GGA-PBEsol run on rocksalt ZrN finished: density of electronic states g(E) within roughly 0.4 eV on either side of the Fermi level = 0.323 states/eV per atom, arithmetic mean of the Voigt and Reuss shear moduli = 162.5 GPa, isotropic Young's modulus in the Voigt–Reuss–Hill (VRH) scheme = 406.1 GPa, second-order elastic constant C11 = 600.1 GPa, second-order elastic constant C12 = 105.4 GPa, second-order elastic constant C44 = 121.9 GPa [measured: shear modulus = 157 GPa (cubic rocksalt), Young's modulus = 510 GPa (fcc), C11 = 471 GPa (rock salt), C12 = 88 GPa (295 K, neutron scattering), C44 = 138 GPa (295 K, neutron scattering)]
r²SCAN run on V (space group Im-3m) finished: density of electronic states g(E) within roughly 0.4 eV on either side of the Fermi level = 1.579 states/eV per atom